Calculated properties

LAK gives PbGe$_2$SeTe$_2$ in Immm a computed minimum direct band gap of 0.500 eV.
As measured, SnO2 (P42/mnm) has a band gap of 3.7 eV (n-type). HSEsol predicts that rutile SnO$_2$ in P4$_2$/mnm has a computed minimum direct band gap of 2.627 eV.
Measurements on BiNbO4 (P-1) find a band gap of 3.36 eV (powder, diffuse reflectance). TASK gives the bismuth niobium oxide BiNbO$_4$ in Cmc2$_1$ a computed minimum direct band gap of 3.649 eV.
HSE predicts that BeZn$_3$Se$_2$Te$_2$ in Pmm2 has a computed minimum direct band gap of 2.344 eV and a median photon energy of the optical transitions of 5.960 eV.